Calculated properties

crystal; symmetry; system; functional; remark; result; expt.
Zn₃SSeTe; Imm2; -; DFT (PBEsol); doubtful; "⟨ε_∞⟩ 7.747; directionally averaged long-wavelength refractive index 2.783"; -
MnPtPd2; P4/mmm; -; SevenNet-l3i5 (machine-learned potential); -; lowest zone-center optical phonon frequency (negative if imaginary) 126.2 cm⁻¹; -
Nb2RuPt3Si4; P-4m2; at 15 GPa; DFT-LDA; -; density of states within about 0.2 eV of the Fermi energy 0.501 states/eV per atom; -
HfSiGe₂O₈; C2/m; -; DFT (PBEsol); -; cell volume per atom 9.7 A^3/atom; -
PdSrAs; P6̄m2; fixed BaPdAs cell; DFT-LDA; -; "density of states within about 0.2 eV of the Fermi energy 0.480 states/eV per atom; Fermi velocity averaged over the Fermi surface 5.987 10⁵ m/s"; -
SnH7N3O3; P21/c; -; RS-DDH; -; theoretical direct gap E_g,dir 7.370 eV; -
AlCuNi; Imma; at 6 GPa; DFT-LDA; -; density of states within about 0.2 eV of the Fermi energy 0.472 states/eV per atom; -
ZnAg₂Ba₂O₂S₂; I4/mmm; -; LDA+U; -; average electron effective mass 0.18 m₀; -
AgNa₂KO₂; I4/mmm; -; r2SCAN meta-GGA; -; theoretical band gap 2.10 eV; -
GaVS4; Pnc2; -; DFT (PBEsol); -; cell volume per atom 17.2 A^3/atom; -
Sn₈CdTlZn₆Ba₄; I4̄2m; -; r2SCAN meta-GGA; doubtful: the k-mesh, or the interpolation on it, may be too coarse; "lattice parameter a 6.877 angstrom; c 22.75 angstrom"; -
AuIrCa; Imma; -; HSE06 hybrid DFT; -; theoretical band gap 0.00 eV; -
CuBa₄O₅; I4/m; -; DFT (PBEsol); -; E_form -1.99 eV/atom; -
ZnNi₆Mn; P4/mmm; -; r2SCAN meta-GGA; -; cell volume per atom 11.1 A^3/atom; -
Bi₂ZnBa₂; Cmc2₁; -; DFT (PBEsol); -; cell volume per atom 36.9 A^3/atom; Bi2ZnBa2 (Ibam): volume 36.96 Å³/atom (200 K, diffraction)
Ga₂Co₂Sr; Fddd; -; HSEsol; -; theoretical direct gap E_g,dir 0.302 eV; -
MgZrN2; P3m1; -; r2SCAN meta-GGA; -; "elastic stiffness constant C33 353.1 GPa; elastic stiffness constant C44 36.89 GPa; Poisson's ratio (Hill) 0.316; longitudinal wave velocity of the polycrystalline aggregate 7.663 km/s; transverse wave speed c_T in a polycrystalline solid 3.977 km/s; θ_D^el 567.9 K"; -
BiSnCsBr₆; P312; -; DFT (PBEsol); doubtful; direction-averaged hole mass m_h (harmonic mean) 8.280 m₀; -
Co₂Ni₅SiGe₃; P3m1; sheared by +5.4% between the [11̄00] and [112̄0] axes; optB88-vdW; -; density of states within about 0.4 eV of the Fermi energy 0.673 states/eV per atom; -
In₃AgHf₄; I4/mmm; -; DFT (PBEsol); -; cell volume per atom 20.2 A^3/atom; -
Mo4S7Te; P3m1; -; r²SCAN+D3(BJ); -; cell volume per atom 18.7 A^3/atom; -
Pb2ZnS2Se; Cmc21; -1.5% biaxial strain in the (001) plane; PET-OMAD-S (machine-learned potential); -; "E_strain 2.965 meV/atom; half-trace of the in-plane stress tensor (compression negative) -1.159 GPa"; -
PtBaGe₂; R3̄m; -; MACE-MPA-0 (machine-learned potential); without LO-TO splitting; highest-frequency Γ mode without LO–TO splitting 161 cm⁻¹; -
Cs₂HAuCl₆; I4/mmm; -; r2SCAN meta-GGA; -; average electron effective mass 1.61 m₀; -
C₃F₆; P1̄; at 1 GPa; HSE06+D3(BJ); -; theoretical direct gap E_g,dir 6.756 eV; -
TiCoGe; P-62m; at 5 GPa; DFT-LDA; -; theoretical band gap 0.00 eV; -
NbTaN₂; Pmm2; Pmm2 ordering, 25% unlike pairs; r2SCAN meta-GGA; -; theoretical band gap 0.00 eV; -
HfSrSb₂; R3̄m; -; rVV10; -; "density of states within about 0.2 eV of the Fermi energy 0.223 states/eV per atom; Fermi velocity averaged over the Fermi surface 5.738 10⁵ m/s"; -
Ag₂BeF₄; I4̄2m; -; DFT (PBEsol); doubtful; direction-averaged hole mass m_h (harmonic mean) 2.268 m₀; -
PuAl3; Pm-3m; +3% biaxial strain in the (001) plane; mBEEF; -; cell volume per atom 19.2 A^3/atom; -
Zr₃Zn₂O₈; C2/m; -; SevenNet-l3i5 (machine-learned potential); -; E_form -2.59 eV/atom; -
ZrPo; P6₃/mmc; uniaxially strained by +1.5% along [11̄00]; DFT-LDA; -; lowest zone-center optical phonon frequency (negative if imaginary) 96.12 cm⁻¹; -